With PBEsol, we obtain for Pb2TiSnO6 (space group Pmm2) (+1.12% shear strain between [100] and [001]) a computed E_gap of 2.17 eV.

Calculations on cubic cesium tin tribromide (space group Pm3̄m) (ε_biax = +0.8% in the (001) plane) with HSE06 yield a computed E_gap of 1.14 eV.

Calculations on CdI2-type hafnium disulphide with HSE06 yield a computed E_gap of 1.65 eV. Experiment gives it a band gap of 2.0 eV (1T layered).

Calculations on LaYGa₂O₆ (lanthanum yttrium gallium oxide) (space group P4/mmm) with PBEsol yield a computed E_gap of 3.00 eV.

With PBEsol, we obtain for CsKNiF₆ (cesium potassium nickel fluoride) (space group F4̄3m) (keeping the CsRbNiF₆ lattice) a computed E_gap of 1.78 eV.

Calculations on Ge₂SiC (space group P3m1) (ε_biax = +3% in the (0001) plane) with r2SCAN yield a computed E_gap of 0.00 eV.

Calculations on PbSi₂C₃ (space group Imm2) with PBE0@PBE yield a computed E_gap of 2.18 eV.

Calculations on GeSi3O8 (space group C2) with HSE06@PBE yield a computed E_gap of 6.74 eV.

Calculations on CrTi₃MoN₅ (chromium titanium molybdenum nitride) (space group I4mm) with HSE06 (remark: not the ground state) yield a computed E_gap of 0.00 eV.

Calculations on ordered KTa₀.₅Nb₀.₅O₃ (space group P4/mmm) (10 GPa) with optB86b-vdW yield a computed E_gap of 1.63 eV. When KTa0.5Nb0.5O3 (alloy) at ambient pressure is measured, the band gap is 3.6 eV.

With rev-vdW-DF2, we obtain for ordered Hf₀.₅Ti₀.₅S₂ (space group P3̄m1) a computed E_gap of 0.22 eV.

Calculations on GaAl₂As₃ (gallium aluminum arsenide) (space group P3m1) with LDA (VWN) yield a computed E_gap of 0.93 eV.

With HSE06@PBE, we obtain for NaYZr₂O₆ (sodium yttrium zirconium oxide) (space group Amm2) a computed E_gap of 4.94 eV.

Calculations on MnTe (manganese(II) telluride) (space group Cmc2₁) (uniaxial strain ε = -0.75% along [010]) with HSEsol yield a computed E_gap of 2.94 eV. When unstrained MnTe (NiAs type, P63/mmc) is measured, the band gap is 1.3 eV (bulk crystal).

With HSE06, we obtain for Al₂S₃ (aluminium sulphide) (space group R3̄c) a computed E_gap of 3.37 eV. Experiment gives Al2S3 (α, P61) a band gap of 4.1 eV (300 K).

Calculations on GeTiO4 (space group Cmmm) with MS2 yield a computed E_gap of 1.68 eV.

With r2SCANh, we obtain for a 2D form of InCl₃ (indium trichloride) a computed E_gap of 5.16 eV.

Calculations on SnPtS₂Se₂ (space group P3m1) (under +2.25% shear between [112̄0] and [0001]) with PBE0@PBE yield a computed E_gap of 1.21 eV.

With PBE+D3(BJ), we obtain for VCl₃ (vanadium trichloride) (space group R3̄) (4 GPa) a computed E_gap of 0.00 eV. In experiments on VCl3 (R-3), the band gap is 2.08 eV (film, 1 layer, 4.3 K, scanning tunnelling spectroscopy).

With r2SCAN+SOC, we obtain for the In-Bi compound In₅Bi₃ (space group I4/mcm) (uniaxial strain ε = -3% along [110]) a computed E_gap of 0.00 eV. When unstrained In5Bi3 (tetragonal, I4/mcm) is measured, the band gap is 0 eV (a metal, no gap).

Calculations on Cd2SeTe (space group R3m) with PBEsol+D3(BJ) yield a computed E_gap of 0.28 eV.

With PBEsol, we obtain for ordered Sc₀.₅In₀.₅N (space group P3m1) a computed E_gap of 1.44 eV.

With HSE06@PBE, we obtain for MgCdSnO3 (space group P3m1) a computed E_gap of 0.66 eV.

With PBE, we obtain for ordered Cd₀.₅Zn₀.₅S (space group P3m1) (uniaxial [112̄0] strain of +3%, laterally clamped) a computed E_gap of 1.21 eV.

Calculations on Na7LiB4O10 (space group P1) with r2SCAN yield a computed E_gap of 4.22 eV.

With PBE0@PBE, we obtain for a 2D form of ordered W₀.₅Mo₀.₅S₁.₅Se₀.₅ (in-plane uniaxial ε = +0.8%, ⊥ shortest lattice translation) a computed E_gap of 2.82 eV.

Calculations on BaPbO2 (space group R-3m) with HSE06 yield a computed E_gap of 0.00 eV.

Calculations on MnTi₂SnO₆ (manganese titanium tin oxide) (space group R3) (ε_biax = +2% in the (0001) plane) with PBE yield a computed E_gap of 1.19 eV.

Calculations on the Mg-Au compound Mg₅Au (space group R32) with PBEsol yield a computed E_gap of 0.00 eV.

With HSE06@PBE, we obtain for rhombohedral BiAlO3 (space group R3c) a computed E_gap of 4.00 eV.

With HSE06, we obtain for GeSi₂O₆ (space group C222) (3 GPa) a computed E_gap of 6.67 eV.

Calculations on VNbO₄ (vanadium niobium oxide) (space group Cmmm) (ε_biax = +1.2% in the (001) plane) with PBEsol yield a computed E_gap of 0.00 eV.